[DFT-LDA] orthorhombic Sn2SiGeO8 (Imm2): calculated band-gap energy = 1.29 eV
[DFT-LDA] orthorhombic PtPdGeSi(010) (Pmc21), 18.5 Å thin film: calculated band-gap energy = 0.00 eV
[hybrid DFT (HSE06)] TeO2 (P43212), (001) surface, 5.6 Å film: calculated band-gap energy = 2.19 eV [lab value: bulk TeO2 (P41212): optical gap = 3.5 eV]
[HSE06@PBE] hexagonal La2O2S(11-20), 8.0 Å thin film: calculated band-gap energy = 3.77 eV
[RPBE] tetragonal cobalt nickel silicide (CoNiSi4) (P4/mmm): calculated band-gap energy = 0.00 eV
[HSE06@PBE] SiO2 (I41/amd), (100) surface, 3.5 Å film: calculated band-gap energy = 6.95 eV [lab value: bulk SiO2 (phase not stated): band gap = 9.0 eV (indirect)]
[rSCAN] monoclinic AlB3N2P2(010) (Cm), 7.6 Å thin film: calculated band-gap energy = 1.03 eV
[PBE0+D3(BJ)] rhombohedral Sc2F3Br3 (R3): calculated band-gap energy = 5.21 eV
[DFT (PBE)] niobium nitride (NbN), (11-20) surface slab, thickness ≈ 8 Å: calculated band-gap energy = 0.00 eV
[hybrid DFT (HSE06)] tetragonal barium titanium oxide (Ba2TiO4) (I4/mmm): calculated band-gap energy = 3.16 eV
[HSE06@PBE] wurtzite InP(10-10) (P63mc), 7.1 Å thin film: calculated band-gap energy = 1.93 eV [lab value: InP (P63mc): band gap = 1.42 eV (nanostructure, 300 K, photoluminescence)]
[HSE06@PBE] fluorite-type SrCl2 (Fm-3m), (110) surface, 22.0 Å film: calculated band-gap energy = 5.87 eV [lab value: bulk SrCl2 (Fm-3m): band gap = 7.5 eV (Cl K and L2)]
[B3LYP] sulvanite-type Cu3VSe4: calculated band-gap energy = 2.15 eV
[HSE06@PBE] cubic potassium fluoride (KF) (Fm-3m): calculated band-gap energy = 8.44 eV [lab value: band gap = 10.8 eV (rock salt, mostly low-temperature values)]
[DFT (r2SCAN)] wurtzite BP (P63mc): calculated band-gap energy = 1.17 eV [lab value: BP (adamantine, F-43m): band gap = 2.0 eV (300 K)]
[HSE06@PBE] cubic potassium bismuth niobium oxide (K2BiNbO6) (Fm-3m): calculated band-gap energy = 2.21 eV
[PBE0@PBE] monoclinic Zn2CdGa2GeO8 (Cm): calculated band-gap energy = 2.98 eV
[HSE06@PBE] orthorhombic tin zinc oxide (Sn3ZnO4) (Pmm2): calculated band-gap energy = 1.02 eV
[rSCAN] Ge4H, freestanding sheet, Br substituted for the outermost H atoms: calculated band-gap energy = 0.51 eV
[DFT (r2SCAN)] ZrO2 (P42/nmc), (101) surface, 5.9 Å film: calculated band-gap energy = 4.12 eV [lab value: bulk ZrO2 (tetragonal, P42/nmc): band gap = 5.8 eV]
[r2SCAN+rVV10] tetragonal intermetallic Cr2In(110) (I4/mmm), 10.6 Å thin film: calculated band-gap energy = 0.00 eV
[PBE0] Al2CTe (R3m): calculated band-gap energy = 1.13 eV
[hybrid DFT (HSE06)] AlGa3N4 (Cm): calculated band-gap energy = 3.69 eV [lab value: AlGa3N4 (alloy, P63mc): band gap = 3.95 eV (film, 106 nm, 300 K, spectroscopic ellipsometry)]
[DFT (PBE)] monoclinic lanthanum yttrium tantalum oxide (LaYTa2O8) (C2): calculated band-gap energy = 4.11 eV
[HSE06@PBE] rhombohedral BiSbTe2Se (R3m): calculated band-gap energy = 0.47 eV
[DFT (PBEsol)] monoclinic hafnium titanium oxide (HfTiO4) (Pc), (010) surface, 10.5 Å thin film (remark: doubtful: the cells may differ in a second way, such as a distortion that only some of them made, so their differences needn't come from the stated change): calculated band-gap energy = 3.15 eV [lab value: HfTiO4 (orthorhombic, Pbcn): optical gap = 3.42 eV (film, annealed, indirect allowed transition, XPS Hf:Ti 0.38:0.62, optical absorption)]
[DFT (PBEsol)] CoNiAl2, (110) film, about 10 Å thick, with In for the outermost Al: calculated band-gap energy = 0.00 eV
[optB88-vdW] FePd2Co3Ni3 (P31m): calculated band-gap energy = 0.00 eV
[HSEsol] orthorhombic indium gallium aluminum arsenide (InGa3AlAs5) (Imm2): calculated band-gap energy = 1.22 eV
[HSE06@PBE] monoclinic SbTaO4 (Pc): calculated band-gap energy = 3.44 eV [lab value: SbTaO4 (Pna21): band gap = 3.7 eV (powder, diffuse reflectance)]
[GLLB-SC] rhombohedral PbSnSSe(11-20) (R3m), 4.3 Å thin film: calculated band-gap energy = 2.83 eV
[DFT-LDA] CdCl2-type CoCl2, freestanding sheet, 3-layer: calculated band-gap energy = 0.00 eV [lab value: CoCl2 (R-3m): band gap = 3.9 eV (film, 1 layer, scanning tunnelling spectroscopy at low temperature)]